Relaxed structures from a DFT study of interstitial N in Bi2Se3 (R-3m)

They can include metastable forms and reference structures, such as a clean host or a free molecule. Learned potentials proposed many of the starting structures, and made any amorphous part.

A periodic cell (Bi20NSe30, charge +1, atomic moments summing to 1.4 μB), relaxed in r2SCAN+rVV10 with forces of up to 0.24 eV/Å left:
51
Lattice="-10.3616 3.5894 0 -4.1447 -4.7858 -9.76 -6.217 -5.9823 9.76" pbc="T T T"
Bi -12.383 -2.436 -7.983
Bi -8.238 -2.357 -7.804
Se -10.354 -3.577 -6.317
Se -6.172 -3.597 -6.307
Se -12.42 -0.058 -6.326
Se -14.54 -3.621 -5.424
Se -12.385 -4.804 -3.472
Se -8.26 -4.819 -3.501
Se -10.346 -1.208 -3.524
Se -6.169 -1.195 -3.544
Se -14.478 -1.147 -3.452
Se -16.585 -4.784 -3.429
Bi -8.241 -2.401 -1.998
Bi -4.112 -2.346 -1.953
Bi -10.338 1.199 -2
Bi -18.641 -5.983 -1.914
Bi -14.464 -5.977 -1.907
Bi -10.303 -5.994 -1.921
Bi -6.198 -5.944 -1.883
Bi -12.391 -2.377 -1.936
Se -12.389 0.016 -0.064
Se -8.202 -0.007 -0.094
Se -16.549 -7.197 -0.01
Se -12.405 -7.167 -0.013
Se -8.246 -7.168 -0.003
Se -14.478 -3.595 -0.005
Se -10.302 -3.56 -0.033
Se -6.189 -3.567 -0.03
Se -4.013 -0.002 0.048
Bi -10.276 -1.161 1.763
Bi -2.081 -1.142 1.76
Bi -10.322 -8.376 1.927
Bi -16.546 -4.793 1.936
Bi -12.383 -4.751 1.928
Bi -8.232 -4.768 1.934
Bi -14.462 -1.19 1.908
Bi -6.173 -1.198 1.935
N -10.154 1.105 2.578
Se -4.061 -2.362 3.425
Se -12.347 -2.303 3.422
Se -8.262 -2.333 3.449
Se -10.309 -5.961 3.462
Se -6.159 -5.964 3.473
Se -14.451 -5.942 3.489
Se -8.254 -7.17 6.225
Se -14.441 -3.581 6.22
Se -10.308 -3.57 6.245
Se -6.155 -3.573 6.247
Bi -12.417 -4.759 7.716
Bi -8.23 -4.755 7.764
Se -16.531 -2.385 9.711

A periodic cell (Bi20NSe30, charge +1, atomic moments summing to 1.4 μB), relaxed in r2SCAN+rVV10 with forces of up to 0.39 eV/Å left:
51
Lattice="-10.3616 3.5894 0 -4.1447 -4.7858 -9.76 -6.217 -5.9823 9.76" pbc="T T T"
Bi -12.431 -2.422 -7.819
Bi -8.311 -2.366 -7.814
Se -14.478 -3.595 -6.256
Se -10.357 -3.588 -6.267
Se -6.222 -3.552 -6.257
Se -12.456 -0.012 -6.3
Se -16.603 -4.812 -3.501
Se -12.474 -4.788 -3.527
Se -8.307 -4.794 -3.515
Se -14.518 -1.2 -3.504
Se -10.366 -1.22 -3.482
Se -6.202 -1.225 -3.492
Bi -10.4 -5.951 -1.977
Bi -6.241 -5.989 -1.959
Bi -12.467 -2.407 -1.967
Bi -18.656 -5.997 -1.94
Bi -14.52 -5.99 -1.943
Bi -8.285 -2.41 -1.933
Bi -4.159 -2.409 -1.93
Bi -10.338 1.18 -1.94
Se -8.348 -7.208 -0.089
Se -16.592 -7.212 -0.032
Se -12.451 -7.166 -0.007
Se -14.534 -3.566 0.005
Se -10.38 -3.6 -0.02
Se -6.199 -3.621 0.012
Se -8.253 -0.033 0.004
Se -4.118 -0.006 0.021
Se -10.354 3.575 -0.008
Se -12.413 -0.028 0.058
Bi -16.71 -4.832 1.786
Bi -8.392 -4.841 1.816
Bi -10.403 -8.386 1.924
Bi -12.49 -4.796 1.919
Bi -6.187 -1.224 1.935
Bi -14.313 -1.118 1.881
Bi -10.263 -1.219 1.956
Bi -2.017 -1.161 1.956
N -6.84 -6.355 2.756
Se -10.397 -5.979 3.456
Se -14.582 -5.915 3.461
Se -8.229 -2.486 3.48
Se -12.346 -2.371 3.476
Se -4.068 -2.365 3.483
Se -16.061 -2.296 4.019
Se -8.271 -7.207 6.28
Se -14.462 -3.677 6.313
Se -10.36 -3.612 6.282
Se -6.228 -3.595 6.275
Bi -8.283 -4.799 7.844
Bi -12.366 -4.842 7.87

A periodic cell (Bi20NSe30, atomic moments summing to 0.7 μB), relaxed in r2SCAN+rVV10 with forces of up to 0.23 eV/Å left:
51
Lattice="-10.3616 3.5894 0 -4.1447 -4.7858 -9.76 -6.217 -5.9823 9.76" pbc="T T T"
Se -4.214 -4.769 -9.729
Bi -12.482 -2.416 -7.885
Bi -8.311 -2.402 -7.902
Se -10.39 -3.632 -6.366
Se -14.529 -3.584 -6.284
Se -6.273 -3.552 -6.268
Se -12.46 -0.037 -6.276
Se -9.921 -1.426 -4.014
Se -8.277 -4.882 -3.512
Se -16.635 -4.834 -3.509
Se -12.44 -4.697 -3.473
Se -14.604 -1.217 -3.479
Se -6.176 -1.229 -3.512
N -11.04 -0.833 -2.729
Bi -18.73 -6.026 -1.969
Bi -14.527 -5.952 -1.963
Bi -8.228 -2.465 -2.044
Bi -10.413 -5.967 -1.942
Bi -6.254 -6.039 -1.933
Bi -4.179 -2.395 -1.943
Bi -12.526 -2.274 -1.831
Bi -10.538 1.176 -1.842
Se -10.382 -3.579 -0.052
Se -8.331 -0.031 -0.065
Se -16.615 -7.183 -0.045
Se -12.448 -7.172 -0.016
Se -8.353 -7.215 -0.004
Se -6.21 -3.652 -0.014
Se -14.541 -3.595 0.037
Se -4.178 -0.009 -0.016
Se -12.52 0.017 0.101
Bi -10.382 -8.377 1.935
Bi -16.628 -4.807 1.912
Bi -12.408 -4.754 1.88
Bi -8.331 -4.799 1.915
Bi -10.398 -1.201 1.933
Bi -6.268 -1.242 1.865
Bi -14.578 -1.209 1.978
Bi -2.131 -1.176 1.974
Se -14.497 -5.969 3.398
Se -10.383 -5.962 3.485
Se -6.291 -6.007 3.492
Se -12.438 -2.399 3.494
Se -8.312 -2.393 3.467
Se -4.22 -2.381 3.49
Se -8.359 -7.161 6.269
Se -14.615 -3.684 6.277
Se -10.41 -3.567 6.258
Se -6.271 -3.601 6.252
Bi -12.504 -4.783 7.821
Bi -8.358 -4.764 7.793

A periodic cell (Bi20NSe30, charge -1), relaxed in r2SCAN+rVV10 with forces of up to 0.15 eV/Å left:
51
Lattice="-10.3616 3.5894 0 -4.1447 -4.7858 -9.76 -6.217 -5.9823 9.76" pbc="T T T"
Bi -8.286 -2.456 -7.849
Bi -12.453 -2.435 -7.839
Se -14.501 -3.64 -6.271
Se -10.369 -3.628 -6.292
Se -6.226 -3.604 -6.257
Se -12.516 -0.069 -6.264
Se -9.861 -0.932 -4.15
Se -16.584 -4.798 -3.451
Se -8.343 -4.848 -3.488
Se -14.504 -1.253 -3.467
Se -6.101 -1.202 -3.488
Se -12.411 -4.781 -3.449
N -10.662 -1.373 -2.388
Bi -8.492 -2.288 -2.084
Bi -10.368 0.961 -2.084
Bi -18.628 -6.036 -1.908
Bi -14.505 -6.001 -1.921
Bi -10.362 -6.042 -1.921
Bi -6.256 -5.966 -1.907
Bi -4.169 -2.425 -1.936
Bi -12.503 -2.448 -1.788
Se -16.573 -7.21 0.011
Se -12.454 -7.231 -0.014
Se -8.303 -7.187 0.04
Se -6.299 -3.589 -0.022
Se -8.26 -0.025 -0.044
Se -4.112 -0.035 0.008
Se -10.372 3.458 -0.031
Se -14.628 -3.674 0.101
Se -10.357 -3.685 0.054
Se -12.466 -0.016 0.093
Bi -10.379 -8.448 1.929
Bi -16.598 -4.814 1.949
Bi -12.364 -4.788 1.887
Bi -8.273 -4.834 1.949
Bi -2.084 -1.25 1.934
Bi -14.534 -1.205 1.923
Bi -10.356 -1.218 1.897
Bi -6.244 -1.245 1.909
Se -14.465 -6.004 3.415
Se -12.415 -2.389 3.448
Se -10.367 -6.031 3.472
Se -6.215 -6.03 3.527
Se -8.28 -2.396 3.488
Se -4.17 -2.421 3.492
Se -8.318 -7.264 6.259
Se -6.2 -3.659 6.281
Se -10.315 -3.597 6.272
Se -14.39 -3.532 6.278
Bi -8.264 -4.859 7.827
Bi -12.393 -4.797 7.799

A periodic cell (Bi20NSe30, charge -1), relaxed in r2SCAN+rVV10 with forces of up to 0.11 eV/Å left:
51
Lattice="-10.3616 3.5894 0 -4.1447 -4.7858 -9.76 -6.217 -5.9823 9.76" pbc="T T T"
Se -14.49 -1.271 -9.66
Bi -8.252 -2.358 -7.816
Bi -12.397 -2.424 -7.742
Se -14.511 -3.637 -6.268
Se -12.425 0.039 -6.255
Se -10.328 -3.61 -6.227
Se -6.146 -3.56 -6.243
Se -12.551 -4.699 -3.487
Se -8.239 -4.732 -3.506
Se -14.51 -1.187 -3.46
Se -10.363 -1.217 -3.484
Se -6.212 -1.165 -3.463
Se -16.691 -4.797 -3.446
Bi -10.414 -6.148 -2.293
Bi -10.341 1.174 -1.952
Bi -14.56 -5.975 -1.929
Bi -6.245 -5.987 -1.918
Bi -12.456 -2.379 -1.896
Bi -8.293 -2.391 -1.906
Bi -4.131 -2.364 -1.94
Bi -18.722 -6.037 -1.777
Se -10.359 -3.645 -0.065
Se -12.462 -7.162 0.012
Se -8.249 -7.152 0.024
Se -14.506 -3.558 0.018
Se -6.202 -3.569 -0.004
Se -8.258 0.042 0.008
Se -12.466 0.057 -0.01
Se -16.513 -7.216 0.11
Se -4.148 -0.002 0.058
Bi -10.385 -1.192 1.818
Bi -10.354 -8.361 1.937
Bi -16.592 -4.764 1.929
Bi -12.43 -4.779 1.916
Bi -8.299 -4.781 1.892
Bi -14.496 -1.181 1.938
Bi -6.199 -1.165 1.898
Bi -2.068 -1.193 1.979
Se -8.361 -2.323 3.381
Se -10.35 -5.957 3.484
Se -14.47 -5.943 3.495
Se -6.219 -5.944 3.486
Se -12.406 -2.37 3.461
Se -4.133 -2.361 3.492
Se -6.438 -3.247 5.574
Se -8.244 -7.17 6.29
Se -14.508 -3.587 6.291
Se -10.296 -3.575 6.317
N -6.18 -3.995 7.309
Bi -12.379 -4.746 7.823
Bi -8.164 -4.834 7.989

A periodic cell (Bi20NSe30, charge +3), relaxed in r2SCAN+rVV10 with forces of up to 0.47 eV/Å left:
51
Lattice="-10.3616 3.5894 0 -4.1447 -4.7858 -9.76 -6.217 -5.9823 9.76" pbc="T T T"
Bi -8.394 -2.33 -8.027
Bi -12.456 -2.404 -7.88
N -5.859 -3.803 -6.824
Se -10.324 -3.554 -6.38
Se -12.441 0.021 -6.35
Se -14.521 -3.574 -6.333
Se -6.127 -3.723 -5.129
Se -14.661 -1.16 -3.681
Se -12.414 -4.767 -3.554
Se -16.598 -4.78 -3.543
Se -8.341 -4.789 -3.51
Se -10.353 -1.214 -3.519
Se -6.218 -1.132 -3.548
Bi -18.709 -5.976 -2.085
Bi -10.432 -6.069 -1.974
Bi -14.499 -5.954 -2.036
Bi -10.365 1.196 -2.01
Bi -6.268 -6.009 -1.922
Bi -12.31 -2.471 -1.924
Bi -8.274 -2.346 -1.933
Bi -4.158 -2.318 -1.947
Se -12.411 -7.167 -0.092
Se -6.237 -3.609 -0.06
Se -14.525 -3.549 -0.07
Se -10.432 -3.544 -0.14
Se -8.299 0.021 -0.072
Se -4.132 -0.008 -0.113
Se -16.494 -7.195 0.015
Se -8.351 -7.194 -0.025
Se -12.447 0.061 -0.036
Bi -10.33 -8.437 1.821
Bi -2.018 -1.229 1.796
Bi -12.449 -4.796 1.899
Bi -8.261 -4.792 1.94
Bi -16.569 -4.724 1.905
Bi -14.481 -1.169 1.9
Bi -10.352 -1.196 1.904
Bi -6.215 -1.207 1.876
Se -14.528 -6.008 3.408
Se -10.375 -6.011 3.401
Se -12.428 -2.386 3.438
Se -8.28 -2.367 3.444
Se -4.097 -2.316 3.416
Se -6.223 -5.934 3.476
Se -8.33 -7.198 6.204
Se -14.512 -3.591 6.186
Se -10.381 -3.583 6.183
Se -6.207 -3.599 6.151
Bi -8.323 -4.798 7.711
Bi -12.444 -4.707 7.777
Se -6.197 -5.957 9.693

A periodic cell (Bi38NSe57, atomic moments summing to 0.7 μB), relaxed in r2SCAN+rVV10 with forces of up to 0.19 eV/Å left:
96
Lattice="-4.1447 9.5717 -9.76 -14.5063 3.5894 0 -4.1447 11.9646 9.76" pbc="T T T"
Se -18.639 13.162 -9.749
Bi -16.574 11.959 -7.825
Bi -12.434 11.955 -7.847
Bi -8.28 11.965 -7.844
Se -4.135 7.163 -6.285
Se -14.505 10.752 -6.289
Se -10.35 10.779 -6.293
Se -6.195 10.766 -6.286
Se -12.508 14.284 -6.279
Se -8.211 14.304 -6.277
Se -16.566 14.364 -6.289
Se -10.347 5.974 -3.466
Se -6.208 5.964 -3.465
Se -16.571 9.565 -3.466
Se -12.425 9.573 -3.471
Se -8.281 9.572 -3.495
Se -4.123 9.55 -3.482
Se -14.514 13.155 -3.463
Se -10.379 13.19 -3.496
Se -6.182 13.185 -3.485
Se -16.527 16.766 -3.497
Se -12.447 16.722 -3.443
Se -8.237 16.726 -3.394
Bi -8.294 11.988 -1.99
Bi -18.602 15.569 -1.992
Bi -12.416 4.792 -1.923
Bi -8.272 4.8 -1.894
Bi -4.125 4.789 -1.901
Bi -14.483 8.377 -1.925
Bi -10.33 8.369 -1.924
Bi -6.205 8.361 -1.945
Bi -16.57 11.935 -1.912
Bi -12.432 11.966 -1.94
Bi -14.514 15.534 -1.886
Bi -10.354 15.535 -1.869
Bi -6.151 15.537 -1.872
Bi -16.544 19.161 -1.927
Bi -12.418 19.155 -1.908
Bi -8.262 19.158 -1.886
Se -6.217 10.838 -0.097
Se -10.362 3.584 -0.001
Se -2.056 3.589 0.001
Se -12.425 7.185 -0.01
Se -8.285 7.176 -0.014
Se -4.133 7.152 -0.015
Se -14.468 10.76 0.005
Se -10.337 10.789 -0.035
Se -12.427 14.336 0.02
Se -8.293 14.347 -0.004
Se -16.556 14.371 -0.016
Se -18.606 17.929 -0.003
Se -14.504 17.945 0.017
Se -10.363 17.939 0.018
Se -20.707 21.529 0.019
Se -16.571 21.512 -0.003
Se -12.421 21.511 0.004
Se -6.207 3.698 0.091
Bi -8.196 9.616 1.785
Bi -4.219 9.625 1.757
Bi -14.5 5.983 1.932
Bi -10.357 5.981 1.918
Bi -16.573 9.569 1.92
Bi -12.382 9.552 1.931
Bi -10.359 13.144 1.936
Bi -6.217 13.189 1.934
Bi -12.445 16.731 1.932
Bi -8.296 16.742 1.926
Bi -18.641 20.336 1.931
Bi -14.5 20.335 1.937
Bi -10.358 20.337 1.94
Bi -14.541 13.125 1.954
Bi -16.579 16.739 1.955
Bi -6.224 6.119 2.178
N -6.198 8.654 2.513
Se -10.243 8.385 3.441
Se -16.677 11.97 3.436
Se -14.47 8.388 3.463
Se -12.43 11.948 3.476
Se -8.252 11.949 3.455
Se -18.681 15.531 3.451
Se -14.505 15.527 3.489
Se -10.358 15.544 3.475
Se -6.211 15.559 3.478
Se -16.568 19.136 3.485
Se -12.423 19.13 3.478
Se -6.231 7.979 4.253
Se -14.498 10.769 6.3
Se -10.334 10.822 6.318
Se -6.199 10.776 6.322
Se -16.576 14.355 6.303
Se -12.412 14.361 6.316
Se -8.286 14.352 6.306
Se -18.644 17.942 6.29
Bi -14.486 13.166 7.845
Bi -6.198 13.18 7.849
Bi -10.339 13.2 7.884

A periodic cell (Bi38NSe57, charge -1), relaxed in r2SCAN+rVV10:
96
Lattice="-4.1447 9.5717 -9.76 -14.5063 3.5894 0 -4.1447 11.9646 9.76" pbc="T T T"
Bi -16.576 11.948 -7.861
Bi -12.448 11.955 -7.856
Bi -8.282 11.962 -7.851
Se -4.144 7.136 -6.313
Se -14.509 10.747 -6.305
Se -10.367 10.774 -6.297
Se -6.206 10.758 -6.302
Se -16.565 14.358 -6.325
Se -12.463 14.361 -6.309
Se -8.294 14.359 -6.303
Se -6.218 5.786 -3.586
Se -8.323 9.544 -3.578
Se -4.118 9.548 -3.558
Se -10.527 13.245 -3.594
Se -6.212 13.189 -3.561
Se -16.433 16.828 -3.58
Se -10.362 5.958 -3.493
Se -16.591 9.579 -3.478
Se -12.446 9.567 -3.495
Se -14.543 13.162 -3.484
Se -8.276 16.728 -3.479
Se -12.435 16.757 -3.473
Bi -6.222 8.249 -2.086
Bi -8.406 12.019 -2.093
Bi -18.538 15.606 -2.073
Bi -10.344 8.38 -1.955
Bi -12.428 4.77 -1.937
Bi -8.287 4.761 -1.94
Bi -4.147 4.772 -1.929
Bi -14.513 8.385 -1.929
Bi -16.607 11.968 -1.922
Bi -12.457 11.969 -1.944
Bi -10.373 15.54 -1.927
Bi -6.208 15.509 -1.934
Bi -14.513 15.555 -1.932
Bi -16.569 19.132 -1.917
Bi -12.421 19.134 -1.921
Bi -8.285 19.115 -1.928
Se -6.222 10.766 -0.618
Se -8.25 7.199 -0.057
Se -10.313 10.772 -0.069
Se -10.37 3.567 -0.021
Se -6.22 3.586 0.002
Se -2.074 3.573 -0.013
Se -12.436 7.175 -0.037
Se -4.21 7.214 -0.024
Se -14.529 10.775 -0.022
Se -12.425 14.343 -0.014
Se -8.276 14.28 -0.044
Se -16.642 14.377 -0.019
Se -18.65 17.877 -0.02
Se -14.499 17.93 0.017
Se -10.363 17.938 -0.013
Se -20.726 21.506 -0.001
Se -16.566 21.527 0.001
Se -12.429 21.529 -0.001
Se -8.286 21.514 -0.01
N -6.21 10.745 1.242
Bi -14.506 5.974 1.887
Bi -10.358 6.022 1.905
Bi -6.229 5.97 1.902
Bi -16.58 9.615 1.927
Bi -12.397 9.553 1.907
Bi -14.554 13.122 1.932
Bi -10.371 13.138 1.883
Bi -16.577 16.733 1.918
Bi -12.425 16.721 1.909
Bi -8.253 16.69 1.925
Bi -18.686 20.29 1.939
Bi -14.508 20.333 1.919
Bi -10.355 20.312 1.906
Bi -8.159 9.632 1.979
Bi -4.285 9.632 2.011
Bi -6.219 12.983 2.005
Se -14.497 8.374 3.432
Se -12.44 11.953 3.448
Se -10.409 8.35 3.49
Se -16.517 11.916 3.527
Se -14.5 15.531 3.467
Se -10.356 15.5 3.455
Se -6.218 15.597 3.518
Se -16.572 19.133 3.472
Se -12.424 19.117 3.465
Se -6.235 8.296 3.581
Se -8.353 11.972 3.566
Se -18.6 15.573 3.593
Se -14.486 10.734 6.285
Se -10.356 10.767 6.287
Se -6.211 10.752 6.282
Se -16.568 14.327 6.281
Se -12.445 14.313 6.282
Se -8.275 14.338 6.292
Se -18.652 17.951 6.28
Bi -14.499 13.132 7.843
Bi -10.364 13.138 7.838
Bi -6.208 13.16 7.841

A periodic cell (Bi38NSe57, charge +1, atomic moments summing to 1.4 μB), relaxed in r2SCAN+rVV10 with forces of up to 0.11 eV/Å left:
96
Lattice="-4.1447 9.5717 -9.76 -14.5063 3.5894 0 -4.1447 11.9646 9.76" pbc="T T T"
Bi -16.569 11.97 -7.832
Bi -12.44 11.975 -7.825
Bi -8.283 11.981 -7.813
Se -4.132 7.18 -6.275
Se -14.498 10.775 -6.27
Se -10.359 10.789 -6.27
Se -6.205 10.788 -6.27
Se -16.56 14.374 -6.281
Se -12.4 14.415 -6.328
Se -8.329 14.411 -6.316
Se -6.208 5.969 -3.55
Se -10.373 5.97 -3.54
Se -16.56 9.564 -3.534
Se -12.441 9.585 -3.524
Se -8.291 9.584 -3.549
Se -4.11 9.579 -3.549
Se -14.476 13.184 -3.502
Se -10.369 13.186 -3.502
Se -6.202 13.188 -3.522
Se -16.536 16.764 -3.493
Se -12.484 16.729 -3.402
Se -8.258 16.725 -3.42
Bi -8.299 4.776 -2.001
Bi -4.128 4.778 -2.002
Bi -10.369 8.372 -2.002
Bi -6.208 8.378 -2.025
Bi -16.558 11.948 -1.989
Bi -12.443 11.973 -1.956
Bi -8.281 11.98 -1.995
Bi -18.639 15.564 -1.997
Bi -12.431 4.783 -1.945
Bi -14.491 8.373 -1.943
Bi -14.524 15.549 -1.876
Bi -10.349 15.525 -1.863
Bi -6.172 15.537 -1.886
Bi -16.576 19.15 -1.918
Bi -12.44 19.157 -1.86
Bi -8.262 19.151 -1.884
Se -8.294 7.172 -0.096
Se -4.12 7.168 -0.079
Se -6.202 10.786 -0.081
Se -14.495 3.597 0.005
Se -10.347 3.588 -0.026
Se -6.213 3.648 0
Se -2.072 3.602 -0.016
Se -12.43 7.189 -0.033
Se -10.317 10.749 -0.016
Se -14.488 10.768 -0.016
Se -16.623 14.319 0.02
Se -12.437 14.329 0.03
Se -8.293 14.338 0.002
Se -18.622 17.928 0.004
Se -14.523 17.934 0.035
Se -10.369 17.942 0.027
Se -20.709 21.53 0.013
Se -16.571 21.549 0.005
Se -12.444 21.553 0.017
Bi -6.219 5.979 1.734
Bi -8.274 9.566 1.744
Bi -4.168 9.559 1.771
Bi -14.499 5.994 1.923
Bi -10.36 5.985 1.909
Bi -16.575 9.575 1.93
Bi -12.422 9.56 1.925
Bi -6.215 13.148 1.941
Bi -8.285 16.74 1.944
Bi -18.643 20.334 1.94
Bi -10.36 20.343 1.945
Bi -14.517 13.13 1.962
Bi -10.352 13.146 1.953
Bi -16.587 16.733 1.975
Bi -12.439 16.736 1.959
Bi -14.509 20.345 1.951
N -6.221 8.41 2.58
Se -10.29 8.385 3.434
Se -14.496 8.384 3.486
Se -12.432 11.943 3.498
Se -8.26 11.89 3.452
Se -16.65 11.962 3.463
Se -18.685 15.484 3.467
Se -14.515 15.527 3.514
Se -10.353 15.538 3.502
Se -6.211 15.537 3.493
Se -16.584 19.135 3.508
Se -12.429 19.145 3.497
Se -6.255 8.284 4.351
Se -12.431 14.33 6.242
Se -8.276 14.329 6.249
Se -14.506 10.754 6.279
Se -10.346 10.771 6.276
Se -6.22 10.771 6.328
Se -16.588 14.343 6.272
Se -18.655 17.936 6.264
Bi -10.356 13.136 7.794
Bi -14.501 13.161 7.825
Bi -6.205 13.193 7.856

A periodic cell (Bi38NSe57, atomic moments summing to 0.7 μB), relaxed in r2SCAN+rVV10 with forces of up to 0.11 eV/Å left:
96
Lattice="-4.1447 9.5717 -9.76 -14.5063 3.5894 0 -4.1447 11.9646 9.76" pbc="T T T"
Se -18.638 13.162 -9.747
Bi -6.201 8.379 -7.805
Bi -16.562 11.967 -7.815
Bi -12.421 11.964 -7.84
Bi -8.274 11.971 -7.838
Se -4.128 7.175 -6.256
Se -14.496 10.76 -6.267
Se -10.35 10.781 -6.268
Se -6.196 10.773 -6.264
Se -12.49 14.298 -6.26
Se -8.214 14.306 -6.258
Se -16.563 14.369 -6.269
Se -10.351 5.968 -3.493
Se -6.207 5.97 -3.49
Se -16.574 9.561 -3.49
Se -12.434 9.572 -3.503
Se -8.275 9.566 -3.512
Se -4.125 9.556 -3.506
Se -14.516 13.166 -3.49
Se -10.374 13.188 -3.51
Se -6.185 13.182 -3.514
Se -16.522 16.767 -3.517
Se -12.448 16.729 -3.424
Se -8.246 16.717 -3.414
Bi -12.444 11.956 -1.955
Bi -8.298 11.98 -2
Bi -18.613 15.567 -2.001
Bi -12.425 4.779 -1.932
Bi -8.281 4.793 -1.914
Bi -4.133 4.792 -1.91
Bi -14.491 8.371 -1.938
Bi -10.344 8.36 -1.937
Bi -6.207 8.362 -1.949
Bi -16.582 11.936 -1.924
Bi -14.524 15.525 -1.904
Bi -10.358 15.528 -1.856
Bi -6.164 15.528 -1.881
Bi -8.276 19.146 -1.896
Bi -16.553 19.153 -1.927
Bi -12.429 19.157 -1.894
Se -6.194 10.836 -0.094
Se -10.358 3.581 -0.004
Se -2.058 3.59 -0.001
Se -12.423 7.182 -0.013
Se -8.295 7.176 -0.028
Se -4.119 7.168 -0.012
Se -14.476 10.761 0.002
Se -10.353 10.797 -0.048
Se -12.439 14.336 0.028
Se -8.286 14.345 0.009
Se -16.567 14.363 -0.011
Se -18.609 17.928 0.001
Se -14.504 17.936 0.024
Se -10.359 17.937 0.028
Se -20.708 21.525 0.021
Se -16.572 21.517 0.002
Se -12.419 21.519 0.012
Se -6.208 3.679 0.077
Bi -8.201 9.639 1.771
Bi -4.223 9.628 1.792
Bi -14.489 5.989 1.94
Bi -10.343 5.991 1.922
Bi -16.561 9.576 1.924
Bi -12.382 9.565 1.939
Bi -8.284 16.75 1.948
Bi -18.632 20.341 1.943
Bi -14.538 13.134 1.963
Bi -10.357 13.157 1.95
Bi -6.203 13.193 1.958
Bi -16.567 16.746 1.958
Bi -12.433 16.737 1.952
Bi -14.493 20.341 1.95
Bi -6.208 6.084 2.163
N -6.215 8.687 2.491
Se -10.241 8.394 3.446
Se -14.465 8.388 3.487
Se -16.667 11.965 3.465
Se -12.43 11.951 3.501
Se -8.255 11.951 3.473
Se -18.667 15.539 3.483
Se -14.506 15.531 3.514
Se -10.355 15.544 3.509
Se -6.207 15.561 3.512
Se -16.565 19.138 3.51
Se -12.424 19.14 3.504
Se -6.214 7.971 4.205
Se -14.5 10.759 6.281
Se -10.334 10.804 6.298
Se -6.208 10.76 6.298
Se -16.581 14.342 6.279
Se -12.415 14.347 6.289
Se -8.287 14.35 6.288
Se -18.646 17.936 6.267
Bi -14.494 13.158 7.835
Bi -6.206 13.168 7.837
Bi -10.348 13.186 7.863

A periodic cell (Bi38NSe57, charge +3), relaxed in r2SCAN+rVV10 with forces of up to 0.15 eV/Å left:
96
Lattice="-4.1447 9.5717 -9.76 -14.5063 3.5894 0 -4.1447 11.9646 9.76" pbc="T T T"
Bi -8.281 11.935 -7.794
Bi -16.578 11.969 -7.828
Bi -12.458 11.956 -7.823
Se -4.137 7.181 -6.271
Se -14.523 10.767 -6.264
Se -10.371 10.769 -6.264
Se -6.202 10.76 -6.259
Se -16.569 14.358 -6.279
Se -12.416 14.373 -6.293
Se -8.307 14.358 -6.299
Se -8.379 16.79 -3.584
Se -10.366 5.988 -3.531
Se -6.228 5.99 -3.537
Se -4.122 9.548 -3.541
Se -16.569 9.574 -3.524
Se -12.428 9.577 -3.511
Se -8.289 9.578 -3.527
Se -14.491 13.157 -3.489
Se -10.368 13.156 -3.484
Se -6.2 13.157 -3.512
Se -16.554 16.736 -3.494
Se -12.519 16.711 -3.418
Bi -8.307 4.799 -1.98
Bi -4.148 4.823 -1.998
Bi -10.35 8.357 -1.976
Bi -6.224 8.379 -1.987
Bi -16.589 11.928 -1.961
Bi -12.466 11.968 -1.981
Bi -8.266 11.971 -1.972
Bi -18.652 15.519 -2.002
Bi -16.564 19.157 -1.952
Bi -12.425 4.797 -1.94
Bi -14.482 8.388 -1.943
Bi -14.565 15.535 -1.869
Bi -6.102 15.507 -1.879
Bi -8.247 19.194 -1.862
Bi -10.4 15.504 -1.848
Bi -12.461 19.148 -1.833
Se -2.085 3.555 -0.052
Se -18.703 17.974 -0.094
Se -10.359 3.59 -0.021
Se -12.435 7.187 -0.015
Se -8.281 7.185 -0.028
Se -4.141 7.19 -0.012
Se -14.498 10.772 0.008
Se -6.202 10.758 -0.012
Se -16.625 14.332 0.034
Se -12.427 14.348 0
Se -8.299 14.356 -0.016
Se -14.525 17.938 -0.003
Se -10.38 17.939 -0.002
Se -20.739 21.528 -0.031
Se -16.576 21.546 -0.008
Se -12.446 21.541 -0.001
Se -6.216 3.683 0.067
Se -10.274 10.719 0.082
Bi -6.214 5.895 1.812
Bi -8.372 9.611 1.796
Bi -4.115 9.585 1.827
Bi -14.495 5.98 1.943
Bi -10.359 5.983 1.914
Bi -16.583 9.581 1.937
Bi -12.455 9.553 1.947
Bi -6.242 13.157 1.937
Bi -8.29 16.752 1.945
Bi -18.657 20.354 1.944
Bi -14.512 20.358 1.94
Bi -14.492 13.131 1.957
Bi -10.364 13.189 1.969
Bi -16.561 16.743 2.01
Bi -12.422 16.769 1.953
Bi -10.364 20.331 1.953
N -5.934 8.401 3.065
Se -14.519 8.352 3.493
Se -10.342 8.383 3.467
Se -8.289 11.95 3.472
Se -16.593 11.953 3.47
Se -12.442 11.96 3.507
Se -18.666 15.531 3.473
Se -14.528 15.556 3.508
Se -10.366 15.569 3.514
Se -6.224 15.555 3.484
Se -16.601 19.15 3.5
Se -12.441 19.151 3.499
Se -6.123 8.378 4.737
Se -12.432 14.36 6.248
Se -14.495 10.751 6.265
Se -10.34 10.798 6.267
Se -6.224 10.75 6.258
Se -16.589 14.36 6.274
Se -8.289 14.381 6.263
Se -18.663 17.964 6.266
Bi -10.364 13.139 7.785
Bi -14.493 13.175 7.821
Bi -6.209 13.279 7.865
Se -4.156 11.952 9.719
